First-principles data

At the PBE level, tetragonal CaCdHg₆S₈ (P-42m) shows an a of 6.027 Å, a unit cell dimension c of 12.07 Å, a ρ of 6.107 g/cm³, a nearest-neighbor distance averaged over all atoms of 2.598 Å, a shortest Ca–neighbor distance in the first coordination shell of 2.719 Å and a longest Ca–neighbour distance in the first coordination sphere of 2.719 Å.
Measurements on unstrained Ba2ZrS4 (I4/mmm) find a = 4.854, c = 15.911 Å (single crystal, 100 K, single-crystal X-ray diffraction). According to PBEsol, Ba2ZrS4 (I4/mmm) (-1% biaxial strain in the (001) plane) has an a of 4.885 Å, a unit cell dimension c of 15.74 Å, a ρ of 4.369 g/cm³, a nearest-neighbor distance averaged over all atoms of 2.657 Å, a shortest Zr–neighbor distance in the first coordination shell of 2.442 Å and a longest Zr–neighbour distance in the first coordination sphere of 2.572 Å.
At the MACE-MPA-0 (machine-learned potential) level, Cd2SiO4 (I4/mmm) shows a formation energy per atom of -1.71 eV per atom.
At the PBEsol level, Hf2ZrNbO8 (Pmm2) (remark: doubtful) shows a density of states N(E) averaged over approximately EF ± 0.4 eV of 0.252 states/eV per atom.